First-principles data

With r²SCAN, we obtain for Ba8Ta16O24(PTeO3)(PO4)15 [R3] a volume of 14.2 Å³/atom.
With GGA-PBEsol, we obtain for K2BeSnSe4 [I-42m] a volume of 25.4 Å³/atom.
Calculations on orthorhombic scandium(III) sulfide [Immm] (no spin) with r²SCAN yield a volume of 21.6 Å³/atom.
Calculations on orthorhombic CaNiGe [Pnma] with r²SCAN yield a volume of 17.8 Å³/atom.
With r²SCAN, we obtain for cubic LiPt4Sn7 [P-43m] a volume of 21.9 Å³/atom.
Calculations on BiVO4 [Pbcn] with r²SCAN yield a volume of 13.3 Å³/atom. In experiments on BiVO4 (Pbcn), the volume is 13.44 Å³/atom (diffraction).
Calculations on CuHgSiPS2 [P21] with HSE06 yield a volume of 20.1 Å³/atom.
Calculations on rhombohedral Pd3PtAl3Ge [R3] with r²SCAN yield a volume of 14.6 Å³/atom.